Task: estimate the DFT-r2SCAN result for CsMnO4 (cesium permanganate) [Pnma].
Answer: volume per atom 19.1 A^3/atom
In experiments on it, the volume is 19.32 Å³/atom (diffraction).

Q: What does DFT-HSE06 give for LiSc2NbO6 [R3]?
A: The calculated E_g^dir is 5.67 eV.

Task: estimate the DFT-r2SCAN result for Ca5Ru9Si4 [R-3m] (spin polarization neglected).
Answer: heat of formation -0.28 eV/atom

Q: What does r2SCAN+rVV10 give for monoclinic copper germanium sulfide [Cc]?
A: The calculated density is 4.54 g/cc, the energy above the convex hull of competing phases is 8 meV/atom and the cohesive energy (E_coh) is 4.01 eV/atom.
In experiments on Cu2GeS3 (Cc), the density is 4.36 g/cm³.

Task: estimate the DFT-r2SCAN result for Os9Ir [R3m].
Answer: volume per atom 14.1 A^3/atom

Task: estimate the DFT-r2SCAN result for BaAl2 [I41/amd].
Answer: volume per atom 30.6 A^3/atom

Q: What does DFT-r2SCAN give for LiMgIr [Pnma]?
A: The net magnetization is 0.00 μB/atom.

Task: estimate the r2SCAN+rVV10 result for ThOF2 (thorium oxyfluoride) [P63/mmc].
Answer: volume per atom 12.9 A^3/atom

Q: What does r2SCAN+rVV10 give for PNH3Cl3 [P21/m]?
A: The heat of formation is -0.65 eV/atom.

Q: What does r2SCAN+U give for CoFeO(AsO4) [C2/c]?
A: The maximum atomic magnetic moment μ_max is 3.96 μ_B, the spontaneous magnetization is 0.00 T and the E(lowest non-FM order) − E(FM) is -63 meV per magnetic atom.

Task: estimate the G0W0 with the Bethe-Salpeter equation (from r2SCAN) result for LaAcCl6 [P-6].
Answer: calculated optical gap E_opt from G_0W_0 plus the Bethe-Salpeter equation 6.97 eV, lowest direct exciton energy (G0W0+BSE) 6.97 eV and calculated excitonic binding energy entering the optical bandgap 0.86 eV

Q: What does r2SCAN+rVV10 give for TlMn3AlO8 [R-3m]?
A: The G-modulus is 36 GPa and the Young's modulus E is 93 GPa.

Task: estimate the DFT-r2SCAN result for BaZnAsF [P4/nmm].
Answer: electronic contribution to the dielectric constant from r2SCAN 6.95

Q: What does DFT-PBE give for LiSc2Al2Si2 [C2/m]?
A: The calculated density is 2.83 g/cc, the energy above the convex hull of competing phases is 72 meV/atom, the cohesive energy (E_coh) is 4.18 eV/atom and the density of states at the Fermi energy is 0.45 per eV per atom.

Q: What does r2SCAN+U give for Sr2SnWO6 [P21/c]?
A: The net magnetization is 0.00 μB/atom.

Q: What does r2SCAN+rVV10 give for Ba5Tl2Pb [I4/mcm]?
A: The calculated density is 6.20 g/cc, the cohesive energy (E_coh) is 2.90 eV/atom and the density of states at the Fermi energy is 0.582 per eV per atom.

Task: estimate the PBEsol, at 300 K with vibrations result for tetragonal barium tungstate.
Answer: finite-temperature volume V at room temperature (DFT-PBEsol, vibrations included) 16.66 A^3/atom

Q: What does DFT-HSE06 give for PbSnS2 [Cm]?
A: The calculated E_g is 1.34 eV.
In experiments on PbSnS2 (Pnma), the optical gap is 1.05 eV.

Q: What does DFT-r2SCAN give for Sr2Pt2InH2 [C2/c] (spin polarization neglected)?
A: The volume per atom is 22.0 A^3/atom.

Q: What does r2SCAN+rVV10 give for K2AgF6 [I4/mmm]?
A: The heat of formation is -2.03 eV/atom.

Task: estimate the DFT-r2SCAN result for Ce4Ni2C4N [Pmmm].
Answer: heat of formation -0.57 eV/atom

Task: estimate the DFT-PBE result for Hf3Ga9Ge2 [P4/mmm].
Answer: G-modulus 36 GPa and Young's modulus E 95 GPa

Q: What does DFT-r2SCAN give for TiCoBe2 [I4/mmm]?
A: The heat of formation is -0.20 eV/atom.

Q: What does DFT-r2SCAN give for TmZn3 [Pnma] (remark: 4f moments left out)?
A: The net magnetization is 0.00 μB/atom.